We ran derived from the RPA on the spins' coupling (on r2SCAN+U's orbitals) on sodium iron oxide (Na3FeO3) in #14 and found that its energy gain of the best antiparallel spin arrangement over parallel alignment in the random phase approximation is 132 meV per magnetic atom.
We ran r2SCAN+U on SrV3O8 in C2/m and found that its calculated band gap is 0.95 eV.
When PdSn4 intermetallic in #68 is calculated with r2SCAN, the average volume per atom is 24.1 Å^3/atom. Experiment gives PdSn4 (Ccce) a volume of 23.55 Å³/atom (diffraction).
We ran r2SCAN+rVV10 on euclase (BeAlSiO4(OH)) and found that its crystallographic density D_x is 3.11 g/cc, its energy relative to competing phases is -5 meV per atom and its atomization energy per atom is 6.06 eV/atom. Experiment gives it a density of 3.1 g/cm³ (euclase, 298 K).